Calculated properties

## C$_{6}$H$_{3}$Cl$_{2}$NO$_{2}$ (No. 11)
r2SCAN+D3(BJ) results
a: 3.791 Å
cell length b: 13.61 Å
unit cell dimension c: 6.797 Å
ρ: 1.825 g/cm³
avg. NN distance r$_{NN}$: 1.269 Å
conventional-cell β: 95.30 deg
experiment: a = 3.812, b = 13.645, c = 6.898 Å (single crystal, 100 K, single-crystal X-ray diffraction, on the paper's own axes)